crystal	symmetry	case	functional	remark	result	experimental value
hP12-WB2	P63/mmc	Y substituting for W, 6.25% Y	HSE06	-	density of states within about 0.4 eV of the Fermi level 0.214 states/eV per atom	-
TiCoGe	-	(10-10) film, about 10 Å thick (on the ordered crystal's own axes)	LDA	-	density of states within about 0.2 eV of the Fermi level 1.106 states/eV per atom	-
CuFeCl3Br	P1	-	r2SCAN	-	largest spin moment on one atom 3.783 μB	-
alpha-lead dioxide	Pbcn	-	PBEsol	-	lattice constant a 5.066 Å; lattice constant b 5.932 Å; lattice constant c 5.479 Å	a = 4.948, b = 5.951, c = 5.497 Å (diffraction, on the paper's own axes)
Na3Ca2TaO6	Fddd	-	r2SCAN	-	lattice constant a 6.573 Å; lattice constant b 9.459 Å; lattice constant c 19.60 Å	a = 6.595, b = 9.493, c = 19.64 Å (298 K, diffraction, on the paper's own axes)
LaPtGe2 (001) surface	Cmcm	slab thickness = 8.8 Å	r2SCAN	-	surface energy 1.00 J/m²	-
Ba3NiO4	R-3c	W(Ni), 1 of 4 replaced	r2SCAN	doubtful: the moment doesn't fit the electron count, so bands are partly filled on this k-mesh	net spin moment of the cell 6.806 μB; largest spin moment on one atom 1.355 μB	-
Ba2Pt2In	C2/c	-	BEEF-vdW	doubtful: it includes the strain energy of another functional's geometry	formation energy -0.77 eV per atom	-
UNI	P4/nmm	sheet, number of layers: 1	rVV10+SOC	-	largest spin moment on one atom 1.688 μB; largest orbital moment on one atom, in size 1.803 μB	-
HfWTi2O8 (100) surface	Cmmm	slab thickness = 9.9 Å	PBEsol	doubtful: the cells may differ in a second way, such as a distortion that only some of them made, so their differences needn't come from the stated change	work function 4.42 eV	-
CoPt (101) surface	P4/nmm	slab thickness = 10.0 Å	HSE06	doubtful: the cells may be in different spin or electronic states, so their differences needn't come from the stated change	density of states within about 0.2 eV of the Fermi level 0.402 states/eV per atom; spin polarisation near the Fermi level -18.63 %; largest spin moment on one atom 2.364 μB	-
MgBePbGeP4	I-4	-	SG4	-	volume 21.0 Å³ per atom	-
HfZr3NbN5 (110) surface	I4mm	slab thickness = 6.8 Å	HSE06	doubtful: the cells may differ in a second way, such as a distortion that only some of them made, so their differences needn't come from the stated change	density of states within about 0.2 eV of the Fermi level 0.213 states/eV per atom	-
YBiO2I2	P4mm	sheet, 1 layer	r²SCAN+D3(BJ)	doubtful	ionization energy 6.50 eV	-
HfPdGe	P6_3mc	Ge(Pd) (q = 0), supercell size: 36 atoms	HSE06	-	density of states within about 0.4 eV of the Fermi level 0.236 states/eV per atom	-
NbAgIn	Cmcm	-	HSE06	-	computed band gap 0.00 eV	-
InGa3S4	R3m	-	r²SCAN+D3(BJ)	-	lattice constant a 3.653 Å; lattice constant c 47.21 Å	-
Ag6NbSbSe6Te2	R3m	-	MACE-MPA-0 (machine-learned potential)	-	volume 33.9 Å³ per atom	-
Ta4Ga2C	Pbam	-	MACE-MPA-0 (machine-learned potential)	-	volume 15.8 Å³ per atom	-
TaNb2Si2 (100) surface	P4/mbm	slab thickness = 13.4 Å	r²SCAN+SOC	-	density of states within about 0.2 eV of the Fermi level 0.508 states/eV per atom	-
Ta2Si	I4/mcm	Cu substituting for Si, 1 in 8	r²SCAN+SOC	-	density of states within about 0.4 eV of the Fermi level 0.510 states/eV per atom	-
CoC4N2H4Cl2	-	sheet	r²SCAN+rVV10	doubtful: the run may have ended in a false, metastable or unconverged electronic or spin state	computed widest gap near the Fermi level 0.647 eV; computed gap between filled and empty levels 0.017 eV	-
Ti3Cu2O	P4_132	V(Ti) (q = 0), supercell size: 24 atoms	r2SCAN	-	mean outward shift of the defect site's first shell of neighbours 0.100 Å; largest shift of a host atom 0.261 Å	-
LaFe3Ge2	P6_3/mmc	O(i) (q = 0), supercell size: 36 atoms	r2SCAN	doubtful: the cell's symmetry or starting geometry may have kept it from a lower structure	largest shift of a host atom 0.113 Å	-